Simulation summary

At the r²SCAN level, Li2PtH6 [Fm-3m] (+1.2% biaxial strain in the (001) plane) shows a mean atomic volume of 8 Å³ per atom.

At the r2SCAN+D4 level, Ca3BSbO3 [P63/mmc] (remark: without LO-TO splitting) shows a highest Γ-point phonon frequency of 1279 cm^-1.

At the r2SCAN+D3(BJ) level, KRbAl2O4 [I-4] shows a m$_e$* of 0.41 m_e.

At the HSE06 level, BaAg2 [P6/mmm] shows a mean atomic volume of 31 Å³ per atom. As measured, BaAg2 (Imma) has a volume of 28.16 Å³/atom (diffraction).

According to PET-MAD-S 1.6 (machine-learned potential), Ag4Au2TaNbS8 [P-4m2] has a θ$_D$ from elastic constants of 173.9 K.

According to GGA-PBEsol, InGaPAs [Pmm2] has a lowest zone-centre optic mode frequency (negative when imaginary) of 67.29 cm^-1, a κ$_l$,avg (300 K) of 25.64 W m⁻¹ K⁻¹ and a κ$_l$,avg (300 K, no isotope scattering) of 25.83 W m⁻¹ K⁻¹.

At the r²SCAN level, hexagonal InTi$_5$ [P$\bar{6}$m2, hexagonal] (at a pressure of 10 GPa) (remark: without LO-TO splitting) shows a highest Γ-point phonon frequency of 294 cm^-1.

At the r²SCAN level, monoclinic YScIn$_2$N$_4$ [C2/m, monoclinic] (+1.2% (001) biaxial strain) shows an E(ε) − E(0) of 3.593 meV per atom and a mean in-plane normal stress in the tension-positive convention of 3.590 GPa.

At the PET-OMat-S (machine-learned potential) level, AgTaNb2W4 [C2/m] shows an enthalpy of formation of 0.2 eV atom⁻¹.

At the HSE06 level, orthorhombic Cu$_2$ZnSiS$_2$Se$_2$ [Fmm2, orthorhombic] shows a lowest zone-centre optic mode frequency (negative when imaginary) of 72.14 cm^-1.

According to GGA-PBEsol, tetragonal MgGa$_2$GeN$_4$ [I$\bar{4}$, tetragonal] has a modulus of rigidity (Hill average) of 93.58 GPa, an isotropic Young's modulus in the Voigt–Reuss–Hill (VRH) scheme of 237.9 GPa, a stiffness matrix element C11 of 241.2 GPa, a stiffness matrix element C12 of 139.1 GPa and a stiffness matrix element C13 of 137.1 GPa.

At the GGA-PBEsol level, hexagonal AgF [P6$_3$/mmc, hexagonal] (remark: without LO-TO splitting) shows a highest Γ-point phonon frequency of 328 cm^-1.